- CaAg2GeO4 in I-42m: r2SCAN (remark: doubtful) hole mass (harmonic mean over directions) 3.076 m_e
- SrAl2TiO6 in I-42m: r2SCAN energy of formation -3.13 eV per atom
- tungsten(VI) oxide in P4/nmm: PBEsol (remark: doubtful: it includes the strain energy of another functional's geometry) energy of formation -2.19 eV per atom [observed: WO3 (P21/c): formation enthalpy = -836.8 kJ/mol (298 K, summed from stepwise oxidation enthalpies)]
- orthorhombic yttrium orthoaluminate: PBE volume 10.4 Å³ per atom [observed: YAlO3 (P63/mmc): volume = 12.34 Å³/atom (diffraction)]
- CrMoN2 in P-6m2, on the lattice of TiMoN2: PBEsol mean distance to the nearest neighbour 2.116 Å, mean distance from the Cr site to its 6 nearest neighbours 2.106 Å
- Li9Ge4 in P63/mmc, -2.4% uniaxial strain along [0001]: PET-MAD-S 1.6 (machine-learned potential) volume 15.2 Å³ per atom [observed: unstrained Li9Ge4 (Cmcm): volume = 16.61 Å³/atom (diffraction)]
- LiTaNCl in P-6m2: revPBE (remark: doubtful: it includes the strain energy of another functional's geometry) energy of formation -0.56 eV per atom
- Mg₂SnBr₆, nanosheet, -1.6% biaxial strain in its plane: HSE03 computed band gap 3.36 eV
- ordered Sn₀.₂₅Ge₀.₇₅S in Pm: PBE computed band gap 0.94 eV [observed: Sn0.25Ge0.75S (Pnma): band gap = 1.4 eV (nanostructure, diffuse reflectance)]
- Ni₂AgIn in P-6m2: PBEsol energy of formation 0.08 eV per atom
- CdSn₂O₃ in C2/m, +1.2% uniaxial strain along [010]: r2SCAN longest distance from Sn to its first shell of neighbours 2.224 Å, mean transverse strain -0.276 %
- Au₄Pb₂P₃Sb in Cm, -1% uniaxial strain along [100]: PBEsol lattice constant a 11.50 Å, lattice constant b 3.380 Å, lattice constant c 11.69 Å, density 10.37 g/cm³, mean distance to the nearest neighbour 2.426 Å, shortest distance from Au to its first shell of neighbours 2.280 Å
- ordered Cd₀.₅Zn₀.₅O in P-4m2, -0.5% biaxial strain in the (100) plane: PBE volume 14.5 Å³ per atom
- Cd₂Mn₂SeTe₃ in Cm, +4.5% biaxial strain in the (001) plane, other dimensions held: LDA largest spin moment on one atom 4.783 μB
- Ge2SeTe in P4/mmm: MACE-MPA-0 (machine-learned potential) elastic constant C44 17.36 GPa, Poisson's ratio (Hill average) 0.259, longitudinal speed of sound in a polycrystal 4.100 km/s, transverse speed of sound in a polycrystal 2.339 km/s, elastic Debye temperature 265.1 K
- w-BN in P63mc, +3.38% shear strain between [1-100] and [11-20]: PBEsol (remark: without LO-TO splitting) top optical phonon 1120 cm⁻¹ [observed: unstrained BN (hexagonal, AA' stacking, P63/mmc): highest zone-centre phonon = 1367 cm⁻¹ (infrared spectroscopy)]